formula; space group; system; functional; remark; result; experimental value
MgZnO2; Pmmn; -; r2SCAN+D4; -; volume 9.4 Å³/atom; -
HfSi2; P6222; -; DFT (PBEsol); -; volume 15.8 Å³/atom; HfSi2 (Cmcm): volume = 16.23 Å³/atom (diffraction)
CsAgHfF6; P312; shear strain of +4.5% between the [1-100] and [11-20] directions; HSE06 hybrid DFT; without LO-TO splitting; highest zone-center phonon frequency 576 cm-1; -
Zr2HgN; Cmcm; -; HSE06 hybrid DFT; without LO-TO splitting; highest zone-center phonon frequency 542 cm-1; -